DFT results

| crystal | space group | case | method | remark | result | experimental value |
|---|---|---|---|---|---|---|
| NiZn4Cu2 | I4/mmm | - | r²SCAN | - | formation energy -0.1 eV/atom | - |
| AlB2 | P6/mmm | +1% uniaxial strain along [0001], other dimensions held | HISS | without LO-TO splitting | highest zone-center phonon 1044 cm-1 | unstrained AlB2 (hexagonal AlB2-type, P6/mmm): highest zone-centre phonon = 980 cm⁻¹ (Raman scattering) |
| ScIr3 | Pm-3m | on the lattice of TiIr3 | GGA-PBEsol | - | density of states within about 0.2 eV of the Fermi level 0.955 states/eV per atom; mean Fermi velocity 4.295 10⁵ m/s | - |
| TlCdInI5Br | P1 | - | GGA-PBEsol | - | longitudinal speed of sound in a polycrystal 2.087 km/s; transverse speed of sound in a polycrystal 1.036 km/s; elastic Debye temperature 101.9 K | - |
| RuCu7 | Fm-3m | - | GGA-PBEsol | - | resistivity at 300 K 16 μΩ cm | - |
| ordered InAl0.5Ga0.5Se3 | P1 | - | GGA-PBEsol | - | bulk modulus 29 GPa | - |
| FrKCl2 | R-3m | - | revPBE0+SOC | - | calculated smallest direct gap 6.657 eV | - |
| Cd4HgTe5 | I-4m2 | - | r²SCAN | - | hole mass (harmonic mean over directions) 0.162 m_e | - |
| PtO2 | P63mc | +1% biaxial strain in the (0001) plane | PET-OMat-S+D3(BJ) (machine-learned potential) | - | volume 12 Å³/atom | - |
| TiWSi2O8 | Imm2 | - | MACE-MPA-0 (machine-learned potential) | - | elastic Debye temperature 666.2 K | - |
| CsCl-type CoHf | - | - | r2SCAN-L | - | calculated band gap 0.0 eV | - |
| CoGeSTe | Cm | on the lattice of SnGeSTe | GGA-PBEsol | - | mean distance to the nearest neighbour 2.471 Å; mean distance from the Co site to its 6 nearest neighbours 2.662 Å | - |
| ordered HgSe0.125Te0.875 | P3m1 | - | r2SCAN+rVV10 | - | formation energy -0.2 eV/atom | - |
| RbMg4SbBi2 | P4/mmm | - | DFT-LDA | doubtful | electron effective mass 0.35 m_e | - |
| Nb5RuCN5 | P3m1 | - | GGA-PBEsol | - | formation energy -0.8 eV/atom | - |
| ordered Cd0.25Zn0.75WO4 | P2 | -1% biaxial strain in the (100) plane | GGA-PBEsol | - | volume 11 Å³/atom | - |
| Sr3AsClBr2 | P4/mmm | - | HSE | - | calculated band gap 2.3 eV | - |
| YScIn2N4 | P4mm | +2% biaxial strain in the (001) plane, other dimensions held | r²SCAN | - | energy relative to the unstrained cell 12.10 meV/atom; mean in-plane stress, positive in tension 7.090 GPa | - |
| 3C-SiC | - | +3% biaxial strain in the (111) plane | PET-OMat-S (machine-learned potential) | - | volume 11 Å³/atom | unstrained SiC (F-43m): volume = 10.35 Å³/atom (diffraction) |
| FrBrCl | C2/m | at 3 GPa | r²SCAN | - | longest distance from Cl to its first shell of neighbours 2.771 Å; change in volume -17.16 % | - |
| InAl2P3 | I-4m2 | +3% uniaxial strain along [001], other dimensions held | DFT-LDA | - | calculated band gap 1.4 eV | - |
| Cs2CaMnBr6 | P-3m1 | - | r²SCAN | - | calculated band gap 3.0 eV | - |
| Be4Se3S | I4mm | - | rVV10 | - | volume 18 Å³/atom | - |
| Ba2RuAlO6 | Fm-3m | - | r²SCAN | not the ground state | calculated band gap 0.6 eV | - |